First-principles data

[PBEsol] La2 O2 Se1 (11-20) surface (space group P-3m1), 4.0-Å-thick slab: ionisation energy = 4.5 eV
[PBE+D3] O2 Sn1 (010) surface (space group Pbca), 4.8-Å-thick slab: ionisation energy = 8.4 eV; vs experimental value: O2 Sn1 (P42/mnm): ionisation energy 7.9 eV
[PW91] rock salt AgCl (110) surface (space group Fm-3m), 15.4-Å-thick slab: ionisation energy = 5.6 eV; vs experimental value: AgCl (Fm-3m): ionisation energy 7.55 eV (UPS)
[HSE06] In1 N2 Sc1 (110) surface (space group P4/mmm), 6.9-Å-thick slab: ionisation energy = 4.1 eV
[LDA] Mg1 O1 (110) surface, 4.5-Å-thick slab: ionisation energy = 4.4 eV; vs experimental value: Mg1 O1 (Fm-3m): ionisation energy 6.7 eV (MIES)
[PBE] Al1 Sb1 (110) surface, 17.6-Å-thick slab: ionisation energy = 4.8 eV; vs experimental value: ionisation energy 5.22 eV ((110) face)
[PBE] baddeleyite-type NbNO (001) surface, 10.2-Å-thick slab: ionisation energy = 6.8 eV
[HSE06@PBE] N2 Si1 Zn1 (11-20) surface (space group P3m1), 4.6-Å-thick slab: ionisation energy = 6.6 eV
[rSCAN] Br1 I1 Pb1 (space group R3m), isolated sheet, number of layers: 2 (remark: doubtful): ionisation energy = 6.7 eV
[vdW-DF-cx] Al5 N6 Sc1 (010) surface (space group C2/m), 13.2-Å-thick slab: ionisation energy = 4.8 eV
[PBE] CdHgS2 (space group P3m1), (11-20) surface, 8.3 Å film: ionisation energy = 5.9 eV
[PW91] As1 In2 N1 (11-20) surface (space group R3m), 5.8-Å-thick slab: ionisation energy = 4.8 eV